Computed values

Formula; Symmetry; Case; experiment; Method; Result
TiNbV2N4; No. 123; -1% equibiaxial strain in (110); -; MVS; mean density of states in a window of roughly ±0.2 eV centred on EF 0.689 states/eV per atom
HZnOF; No. 31; -; HZnOF (Pnma): volume 9.38 Å³/atom (diffraction); DFT (PBEsol); cell volume per atom 9.0 Å3/atom
InGe2Te3; No. 71; -; -; HISS+SOC; calculated band gap 0.00 eV
NbW6Al; No. 123; (001) biaxial strain, ε∥ = +2.4%, ε⊥ = 0; -; DFT (r2SCAN); "mean NN distance 2.790 Å; shortest center-to-vertex distance in the Nb coordination polyhedron 2.785 Å; maximum first-shell Nb–neighbour separation r_max 2.785 Å"